Simulation summary

Au2PTe3I2 (Pm) (-2% biaxial strain in the (001) plane) was studied in GGA-PBE, where its a equals 4.491 Å, its lattice constant b equals 3.987 Å, its unit cell dimension c equals 13.51 Å, its density ρ equals 7.290 g/cm³, its average distance from each atom to its closest neighbor equals 2.799 Å and its shortest bond length from Te to its first coordination sphere equals 2.518 Å.

Within PBE+D3(BJ), W3MoS2Se6 (Pm) (+3% uniaxial strain along [010]) is found to have an a of 5.587 Å, a lattice constant b of 3.346 Å, a unit cell dimension c of 12.60 Å, a density ρ of 8.359 g/cm³, an average distance from each atom to its closest neighbor of 2.466 Å and a shortest bond length from W to its first coordination sphere of 2.389 Å.

Within r²SCAN+rVV10, Fe2PtPd (I4/mmm) is found to have a magnetic moment per atom of 1.8 Bohr magnetons per atom.

An isolated sheet of Sb3InSe2Te4 (-0.75% uniaxial strain in its plane, at right angles to a shortest lattice vector) was studied in HSE06@PBE (remark: doubtful), where its CBM depth below vacuum equals 4.3 eV.

When GaSe (phase not stated) is measured, the formation enthalpy is -38.5 kcal/mol (298 K). GaSe (I4/mcm) was studied in MACE-MPA-0 (machine-learned potential), where its formation energy from the elements equals -0.5 eV atom⁻¹.

Within GGA-PBE, CrVAs2 (P-3m1) (remark: doubtful: it includes the strain energy of another functional's geometry) is found to have a formation energy from the elements of -0.3 eV atom⁻¹.

HfSeS (P-3m1) (+3% biaxial strain in the (0001) plane) was studied in PBE+D3(BJ), where its volume equals 24 Å³/atom.

Within GGA-PBEsol, Li2ClBr (Amm2) is found to have a volume of 19 Å³/atom.

Within GGA-PBE, HfZrTi2Si4 (Pm) (+1% biaxial strain in the (001) plane) is found to have a density of electronic states g(E) within roughly 0.2 eV on either side of the Fermi level of 0.295 states/eV per atom, a total energy per atom referenced to zero strain of 2.575 meV atom⁻¹ and an average in-plane normal stress (+ tensile, − compressive) of 2.604 GPa.

In the lab, FeVO4 (phase I, P-1) shows a band gap of 2.1 eV. Within GGA-PBE, FeVO4 (Cmmm) is found to have a calculated energy gap of 0.0 eV.

Experiment gives LaAu2Si2 (I4/mmm) a = 4.337, c = 10.18 Å (ThCr2Si2 type, X-ray powder diffraction). LaAu2Si2 (I4/mmm) was studied in GGA-PBE, where its density ρ equals 9.883 g/cm³, its average distance from each atom to its closest neighbor equals 2.650 Å, its a equals 4.382 Å, its unit cell dimension c equals 10.31 Å and its average nearest-neighbor distance at the 4-coordinate Au site equals 2.596 Å.

Within PBE+D3, CsLiZnF4 (P4/mmm) is found to have a me* of 0.53 mₑ.

CsSrAl7Ge (P4mm) was studied in GGA-PBE, where its formation energy from the elements equals -0.1 eV atom⁻¹.

Experimentally, unstrained TiFe2 (P63/mmc) has a volume of 12.89 Å³/atom (diffraction). hexagonal Laves phase TiFe2 (+3.6% uniaxial strain along [0001]) was studied in GGA-PBE (remark: doubtful), where its volume equals 13 Å³/atom.

Within PET-OMat-S (machine-learned potential), ScInN2 (P4/mmm) (+3.6% uniaxial strain along [110]) is found to have a total energy per atom referenced to zero strain of 10.43 meV atom⁻¹ and a longitudinal stress in uniaxial tension (+) or compression (−) of 7.087 GPa.

Li2TaNbO6 (R3) was studied in r²SCAN, where its a equals 5.134 Å, its unit cell dimension c equals 13.85 Å, its density ρ equals 6.048 g/cm³, its average distance from each atom to its closest neighbor equals 1.927 Å, its shortest bond length from O to its first coordination sphere equals 1.894 Å and its distance from O to its farthest first-shell neighbor equals 2.279 Å.